Calculated properties

| crystal | symmetry | system | method | theoretical electronic band gap [eV] | lab value |
|---|---|---|---|---|---|
| Rb$_{2}$Pt$_{4}$Se$_{3}$S$_{3}$ | P1 | - | HLE17 | 1.3 | - |
| In3BP4 | Pmm2 | - | MVS | 0.9 | - |
| CaIrO3-type magnesium metagermanate | - | - | LDA | 2.8 | MgGeO3 (Pbca): optical gap 5.68 eV (polycrystal, 295 K, diffuse reflectance) |
| Co$_{2}$AgCu | I4/mmm | (100) surface plane, 3.6 Å film | HSE06 | 0.0 | - |
| γ-TeO2 | P212121 | (100) surface, 10.7 Å film | HISS | 4.5 | bulk TeO2 (amorphous): optical gap 3.44 eV |
| Cu$_{3}$Ag$_{2}$Al$_{4}$ | Imm2 | - | r²SCAN | 0.0 | - |
| HgGeSe | P2$_{1}$/m | (010) surface plane, 7.9 Å film | HSE06 | 1.0 | - |
| BaIn$_{2}$P$_{2}$ | C2/m | - | evGW0@r²SCAN | 0.7 | - |
| Nb$_{2}$MoSi$_{2}$ | P4/mbm | - | AM05 | 0.0 | - |
| scheelite lutetium orthoniobate | I4$_{1}$/a | - | PBEsol | 3.7 | - |
| Fe$_{6}$Ga | R$\bar{3}$m | (0001) surface plane, 11.4 Å film | HSE06 | 0.0 | - |
| Sr$_{2}$NiCu | P6$_{3}$/mmc | (10$\bar{1}$0) surface plane, 3.6 Å film | HSE06 | 0.0 | - |